Calculated properties

ordered Sn$_{0.5}$Si$_{0.5}$O$_{2}$ (space group Pmma, No. 51), at a pressure of 3 GPa; DFT (r2SCAN) (remark: doubtful); hole effective mass (harmonic mean over directions) 1.596 m_e
NiAs-type TiSb (space group P63/mmc), +1% uniaxial strain along [0001]; DFT (LDA); mean atomic volume 21.0 A^3/atom [observed: unstrained TiSb (P63/mmc): volume 22.91 Å³/atom (diffraction)]
gallium aluminum antimonide Ga$_{2}$AlSb$_{3}$ (space group Imm2, No. 44), at a pressure of 1.5 GPa; PBE0@PBE; calculated bandgap energy 1.64 eV
ordered Mg$_{0.5}$Zn$_{0.5}$O (space group R$\bar{3}$m, No. 166), under biaxial strain of -1.5% in the (0001) plane; DFT-PBEsol; calculated bandgap energy 2.38 eV [observed: Mg0.5Zn0.5O (alloy): band gap 4.5 eV (film)]
TaNbAsP (space group Pmm2), +0.8% uniaxial strain along [010]; DFT (r2SCAN); N(E) within ~0.2 eV of E$_{F}$ 0.133 states/eV per atom
indium selenide InSe (space group R3m, No. 160), under biaxial strain of +0.75% in the (0001) plane; CHGNet 0.3.0+D3(BJ) (machine-learned potential) (remark: without LO-TO splitting); highest Γ-point phonon frequency 164 cm^-1 [observed: unstrained InSe (gamma (layered), R3m): highest zone-centre phonon 227 cm⁻¹ (Raman)]
copper chromium oxide Cu$_{2}$CrO$_{4}$ (space group C2/c, No. 15); DFT (r2SCAN); N(E) within ~0.4 eV of E$_{F}$ 0.480 states/eV per atom; spin polarisation of the electronic states near the Fermi level 77.75 %; maximum spin magnetic moment on a single atom 2.449 Bohr magnetons
Au$_{2}$Nb$_{3}$S$_{6}$Te (space group P$\bar{6}$2m, No. 189); DFT-PBEsol; theoretical density 7.414 g/cm^3; cell length a 5.659 Å; lattice parameter c 8.018 Å
SiO$_{2}$ (space group P6$_{2}$22, No. 180), under biaxial strain of -1.5% in the (0001) plane; MACE-MPA-0+D3(BJ) (machine-learned potential); elastic strain energy 2.900 meV/atom; ⟨σ$_{∥}$⟩ (tension positive) -2.248 GPa
bismuth telluride Bi$_{2}$Te$_{3}$, two-dimensional (2D) nanosheet; MACE-MPA-0+D3(BJ) (machine-learned potential); mean 2D Young's modulus 46.51 N/m
Pr$_{2}$O$_{2}$S (space group P$\bar{3}$m1, No. 164); DFT-PBEsol; calculated bandgap energy 0.00 eV
ordered Ga$_{0.2}$Al$_{0.8}$P (space group R3m, No. 160); DFT-PBE; hole effective mass (harmonic mean over directions) 0.318 m_e